crystal  symmetry  functional  volume [Å^3/atom]  experiment
rhombohedral MgZnO2  R3m  GGA-PBEsol  11.9  -
hexagonal CdTe  P6_3/mmc  PET-OMAD-S (machine-learned potential)  27.4  CdTe (F-43m): volume 34.01 Å³/atom (diffraction)
WTiO4  I-4m2  PET-MAD-S 1.6 (machine-learned potential)  11.1  -
tetragonal NaRbSn2I6  P4/mmm  GGA-PBEsol  46.1  -